Calculated properties

Formula	Space group	System	Functional	Remark	Result	lab value
tausonite (SrTiO3)	-	+2% uniaxial strain along [110]	PET-MAD-S 1.6 (machine-learned potential)	-	strain energy per atom 4.050 meV per atom; uniaxial stress (+ tensile, − compressive) 5.399 GPa	-
MnPtNi6	Fm-3m	+1.5% uniaxial strain along [001]	PET-OMat-S (machine-learned potential)	-	strain energy per atom 1.241 meV per atom; uniaxial stress (+ tensile, − compressive) 2.300 GPa	-
WN2	P63/mmc	-	GW (G0W0 from PBE)	-	theoretical bandgap 1.7 eV	-
Ni8GeSi7	Pm	+4.5% uniaxial strain along [100]	GGA-PBEsol	doubtful	strain energy per atom 8.036 meV per atom	-
B2NP	P3m1	-	LDA	-	lowest ω_opt(Γ) (< 0 if imaginary) 269.0 cm⁻¹	-
CaGa2	I41/amd	-	LDA	-	formation energy -0.5 eV/atom	CaGa2 (P63/mmc): formation enthalpy = -116 kJ/mol (give or take 0.05, at 298 K, by liquid-gallium solution calorimetry)
HfTiO4	I-4m2	+1% uniaxial strain along [001]	GGA-PBEsol	-	strain energy per atom 0.426 meV per atom; uniaxial stress (+ tensile, − compressive) 1.263 GPa	-
monoclinic Ag2CO3	-	-	HSE06@PBE	-	theoretical bandgap 1.8 eV	band gap = 2.5 eV (monoclinic)
B20 MnSi	P213	-	GGA-PBEsol	-	mean density of states in a window of roughly ±0.2 eV centred on EF 0.673 states/eV per atom; spin polarization around the Fermi energy -38.60 %; maximum local spin moment 0.953 μB	ordered moment = 0.4 μB (cubic B20, for Mn, 0 K)
ZrCl3	P63/mcm	-	PBE+D3(BJ)	-	formation energy -1.9 eV/atom	ZrCl3 (phase not stated): formation enthalpy = -719.6 kJ/mol
Cu2NiSe3	P-6m2	at 1.5 GPa	HSE06	-	theoretical bandgap 0.0 eV	-
Ni2TiO4	Fd-3m	-	GGA-PBEsol	-	reciprocal of the direction-averaged inverse hole effective mass 1.675 m_e; maximum local spin moment 1.497 μB	-
KBiHf2O6	P4/mmm	-	MACE-MPA-0 (machine-learned potential)	without LO-TO splitting	ω_max(Γ) 772 cm⁻¹	-
Ba2LaSbO6	Fm-3m	-	GGA-PBEsol	doubtful: it includes the strain energy of another functional's geometry	formation energy -2.7 eV/atom	-
Suzuki phase Li6MgF8	-	+2% biaxial strain in the (110) plane	PBEsol+D3(BJ)	doubtful	reciprocal of the direction-averaged inverse hole effective mass 3.085 m_e	-
trigonal YOF	-	started as R-3m	r²SCAN	-	ρ_calc 5.230 g/cc; average nearest-neighbour interatomic distance 2.314 Å; lattice parameter a 3.797 Å; lattice parameter c 18.90 Å; shortest Y nearest-neighbor distance 2.262 Å	density = 5.23 g/cm³ (rhombohedral, powder, X-ray density, X-ray diffraction), a = 3.798, c = 18.886 Å (powder X-ray diffraction)
Cd4S3Se	P3m1	-1.5% biaxial strain in the (0001) plane, other dimensions held	GGA-PBE	doubtful	total (electronic + ionic) dielectric constant 10	-
PbSe	-	2D sheet, -2% biaxial strain in its plane	LDA	-	lowest ω_opt(Γ) (< 0 if imaginary) 40.65 cm⁻¹	-
KNaSbNbO6	F-43m	-1.5% biaxial strain in the (110) plane	GW (G0W0 from PBE)	-	theoretical Eg^dir 4.096 eV	-
LiTaO3	Cmcm	-	MACE-MPA-0 (machine-learned potential)	-	bulk modulus B 63 GPa	LiTaO3 (trigonal, R3c): bulk modulus = 126.36 GPa (298 K, adiabatic, Hill average of single-crystal elastic constants)
Ga5NSb4	I-4	-	PET-MAD-S 1.6 (machine-learned potential)	-	lowest ω_opt(Γ) (< 0 if imaginary) 70.29 cm⁻¹	-
CaNiSi2O6 clinopyroxene	-	+1% uniaxial strain along [001]	GGA-PBE	-	theoretical bandgap 1.6 eV	-
Hf3W3C5	Cm	-	r²SCAN	-	mean density of states in a window of roughly ±0.4 eV centred on EF 0.346 states/eV per atom	-
B3 MgSe	-	-	GGA-PBE	-	ρ_calc 3.185 g/cc; average nearest-neighbour interatomic distance 2.596 Å; lattice parameter a 5.995 Å; avg. NN distance at the Se site (4 neighbors) 2.596 Å	MgSe (rock salt, Fm-3m): density = 4.2 g/cm³
BaPbOS	R3m	-1% uniaxial strain along [0001]	GGA-PBE	-	CBM effective mass 0.30 m_e	-
RuCoNi	C2/m	-	r²SCAN	-	lattice parameter a 9.306 Å; b lattice parameter 2.628 Å; lattice parameter c 6.012 Å; ρ_calc 10.26 g/cc; average nearest-neighbour interatomic distance 2.472 Å; conventional unit-cell parameter β 105.6 degrees	-
SnSiO4	F-43m	-	revPBE	-	theoretical Eg^dir 2.253 eV	-
Pb6SnS7	R-3	-	SCAN	doubtful: the gap is so narrow that the bands may be inverted	CBM effective mass 0.14 m_e	-
Cd2SeTe	R3m	-2% biaxial strain in the (0001) plane	bond-order (force field)	without LO-TO splitting	ω_max(Γ) 220 cm⁻¹	-
Sc2InGaO6	R3	-1% uniaxial strain along [0001]	SevenNet-0 (machine-learned potential)	-	average volume per atom 12 Å³/atom	-
matlockite (PbFCl)	-	+3% biaxial strain in the (001) plane	GGA-PBE	-	theoretical Eg^dir 3.477 eV	unstrained PbFCl (P4/nmm): optical gap = 4.59 eV (single crystal, transmission edge)
WSnO4	P4/mmm	-	GGA-PBE	-	average volume per atom 11 Å³/atom	WSnO4 (Pnna): volume = 13.65 Å³/atom (diffraction)